DFT-PBEsol gives YSc3Al4Sn4 [No. 8] a volume of 21.3 Å³/atom. DFT-PBEsol gives TaCu5 [P-62m] a volume of 12.4 Å³/atom. As measured, unstrained Ga2O3 (C2/m) has a volume of 10.44 Å³/atom (273 K, diffraction). DFT-HSE06 predicts that beta-Ga2O3 [C2/m] (-1.5% biaxial strain in the (010) plane) has a volume of 10.3 Å³/atom. Measurements on unstrained Ge (Fd-3m) find a volume of 22.63 Å³/atom (diffraction). PET-MAD-S 1.6 (machine-learned potential) gives lonsdaleite Ge (-1.5% [1-100] uniaxial strain) a volume of 22.8 Å³/atom. DFT-r2SCAN gives Na2YScSe4 [No. 10] a volume of 24.3 Å³/atom. PET-OMAD-S (machine-learned potential) predicts that Ga2AlP2As [No. 8] (-0.8% [100] uniaxial strain) has a volume of 21.0 Å³/atom. DFT-PBEsol gives ordered Cd0.6Hg0.4S0.8Te0.2 [No. 160] a volume of 26.6 Å³/atom. As measured, Sb2S3 (Pnma) has a volume of 24.37 Å³/atom (diffraction). HSE06+D3 predicts that Sb2S3 [No. 166] has a volume of 24.4 Å³/atom. optB88-vdW predicts that CsInS2 [No. 140] has a volume of 30.6 Å³/atom. DFT-PBEsol gives Al2BiSbO8 [Cmmm] a volume of 10.8 Å³/atom. DFT-PBEsol predicts that In2SnBr2I2 [No. 12] has a volume of 35.8 Å³/atom. DFT-PBEsol gives TiNbWAl [No. 99] (under an applied pressure of 5 GPa) a volume of 15.7 Å³/atom. SCAN predicts that Nb4V2C3 [No. 157] has a volume of 13.1 Å³/atom. DFT (LDA) gives ordered Cd0.8Hg0.2S0.2Se0.8 [No. 160] a volume of 26.4 Å³/atom. DFT-HSE06 gives Sr4ZnIn [No. 123] (+2.4% [001] uniaxial strain) a volume of 40.5 Å³/atom. Experiment gives unstrained BaRuO3 (R-3m) a volume of 13.78 Å³/atom (diffraction). r2SCAN+SOC predicts that 9R-BaRuO3 [R-3m] (-3.6% uniaxial strain along [11-20]) has a volume of 13.5 Å³/atom.